Computed values

crystal & space group & system & functional & remark & result & experiment \\
\hline
rocksalt lead selenide & - & on the r2SCAN+rVV10 structure & RPA & - & heat of formation -0.63 eV atom⁻¹ & formation enthalpy -25.1 kcal/mol (298 K, hot-zone calorimetry) \\
rocksalt titanium carbide & Fm-3m, #225 & - & revTPSS & - & B0 259 GPa & bulk modulus 240 GPa \\
orthorhombic lanthanum gallate & Pnma, #62 & - & AM05 & - & B0 169 GPa & bulk modulus 172 GPa (isothermal equation of state from diffraction to 2.2 GPa) \\
yttrium nickel borocarbide & I4/mmm, #139 & - & DFT (PBEsol) & - & C33 290 GPa; C44 64.3 GPa; C66 139 GPa & C33 256.1 GPa (77 K, ultrasonic phase method), C44 64.3 GPa (77 K, ultrasonic phase method), C66 142 GPa (single crystal, 300 K, resonant ultrasound spectroscopy) \\
rhodium silicide & P2_1/c, #14 & - & revPBE & - & lattice parameter along the a axis 4.625 Å; lattice parameter b 4.611 Å; unit-cell edge length c 5.636 Å; β 115.18 deg & a = 4.588, b = 4.568, c = 5.535 Å (on the paper's own axes) \\
tetragonal BiOCl & P4/nmm & on the r2SCAN+rVV10 structure & B3LYP & it relaxed far from the starting structure & theoretical minimum direct band gap 4.52 eV & smallest direct gap 3.5 eV (298 K, optical absorption) \\
cesium tin(IV) iodide & Fm-3m, #225 & - & HSEsol & the highest of several & longitudinal optical phonon frequency at the Γ point 184 cm^-1 & - \\
TbB2 & P6/mmm & - & SCAN & - & lattice parameter along the a axis 3.284 Å; unit-cell edge length c 3.888 Å & a = 3.28, c = 3.86 Å (hexagonal) \\
BaTi5O11 & P21/c & - & revPBE+D3 & - & high-frequency dielectric constant ε∞ 5.89 & - \\
Y211 & Pnma, #62 & - & r2SCAN+rVV10 & - & spin moment of copper 0.63 μ_B & ordered moment 0.55 μB (orthorhombic Pnma, for Cu, neutron diffraction) \\
cubic BaSnO3 & Pm-3m & - & revPBE+D3 & - & high-frequency dielectric constant ε∞ 4.98 & electronic permittivity 3.3 (single crystal, 298 K, flux-grown) \\
CoGa3 & P42/mnm & - & vdW-DF-cx & - & spin moment of cobalt 0.00 μ_B & - \\
α-beryllium oxide & - & - & r2SCAN0 & - & ΘD 1311 K & Debye temperature 1173 K \\
Tl2Cu2SnS4 & Ibam, #72 & - & BLYP & - & theoretical minimum direct band gap 0.65 eV & - \\
monazite-type europium phosphate & - & - & BLYP & - & cell volume per atom 12.8 Å³ per atom & volume 11.73 Å³/atom (diffraction) \\
rocksalt europium monoxide & - & - & rVV10 & - & magnetic moment per atom 3.46 Bohr magnetons per atom & saturation moment per atom 3.45 μB \\